Task: estimate the AM05 result for ZrCuSi₂ (P4/nmm, tetragonal) (-2% biaxial strain in the (001) plane).
Answer: average DOS within approximately ±0.2 eV of the Fermi level 0.386 states/eV per atom, strain energy per atom 9.991 meV/atom and mean in-plane normal stress in the tension-positive convention -5.541 GPa

Q: What does PBE+D3(BJ) give for PtS₂ (P3̄m1, trigonal) (+1% biaxial strain in the (0001) plane)?
A: The average volume per atom is 17.3 A^3/atom.
Experiment gives unstrained PtS2 (P-3m1) a volume of 18.26 Å³/atom (diffraction).

Task: estimate the GGA-PBE result for LaAlGe (I4₁md, tetragonal) (+0.75% uniaxial strain along [110]).
Answer: lattice parameter along the a axis 4.391 Å, unit-cell edge length c 14.85 Å, crystal density 5.532 g/cm³, mean nearest-neighbor separation 2.756 Å, shortest Al nearest-neighbour distance 2.482 Å and d_max from Al to its first coordination shell 2.517 Å
Experiment gives unstrained LaAlGe (tetragonal, ordered alpha-ThSi2 derivative, I41md) a = 4.339, c = 14.821 Å (single crystal, 300 K, powder XRD).

Task: estimate the TPSS result for HfTiSiGe (Pm, monoclinic).
Answer: average DOS within approximately ±0.4 eV of the Fermi level 0.527 states/eV per atom

Q: What does GGA-PBEsol give for Au₂GeCO (Amm2, orthorhombic)?
A: The average DOS within approximately ±0.2 eV of the Fermi level is 0.274 states/eV per atom.

Q: What does optB88-vdW give for Y₂HgSe₄ (P3m1, trigonal) (at 1.5 GPa) (remark: doubtful: the gap is so narrow that the bands may be crossed or inverted)?
A: The computed energy band gap is 0.04 eV.

Task: estimate the HSE03 result for α-quartz SiO2 (P3221) (-1.5% biaxial strain in the (11-20) plane).
Answer: computed energy band gap 7.51 eV
In the lab, unstrained SiO2 (quartz, P3121) shows a band gap of 9.0 eV (approximate).

Q: What does PBE+D3(BJ) give for wurtzite ZnTe (+0.8% biaxial strain in the (0001) plane)?
A: The average volume per atom is 28.3 A^3/atom.
As measured, unstrained ZnTe (P63mc) has a volume of 27.59 Å³/atom (diffraction).

Q: What does PET-OMat-S (machine-learned potential) give for NbTi₃Si₂Ge₂ (Pmmm, orthorhombic) (+0.75% uniaxial strain along [010])?
A: The strain energy per atom is 0.276 meV/atom and the axial stress under uniaxial loading (tensile positive) is 0.804 GPa.

Q: What does GGA-PBEsol give for IrNi₂Si₆ (Immm, orthorhombic)?
A: The crystal density is 6.406 g/cm³, the mean nearest-neighbor separation is 2.346 Å, the lattice parameter along the a axis is 3.884 Å, the lattice parameter b is 5.486 Å, the unit-cell edge length c is 11.63 Å and the mean distance between the iridium site and the 8 closest atoms is 2.445 Å.

Q: What does AM05 give for trigonal Se?
A: The average volume per atom is 26.4 A^3/atom.
As measured, it has a volume of 27.10 Å³/atom (diffraction).

Task: estimate the HSE06@PBE result for monoclinic CsHSO₄.
Answer: computed smallest valence-to-conduction band gap at the same k-point 7.540 eV

Task: estimate the PET-OMAD-S (machine-learned potential) result for ordered Hf₀.₇₅Ti₀.₂₅C (Pmmm, orthorhombic) (-2% biaxial strain in the (001) plane).
Answer: average volume per atom 11.4 A^3/atom

Q: What does HSE03 give for NaBaTiBiO₆ (F4̄3m, cubic) (on the lattice of NaBaZrBiO6)?
A: The computed smallest valence-to-conduction band gap at the same k-point is 1.301 eV.

Task: estimate the MACE-MPA-0 (machine-learned potential) result for Zr3Ti2O10 (C2/m).
Answer: lowest ω_opt(Γ) (< 0 if imaginary) -87.36 cm-1

Q: What does GGA-PBE give for ZrSiC2 (P3m1)?
A: The computed energy band gap is 0.74 eV.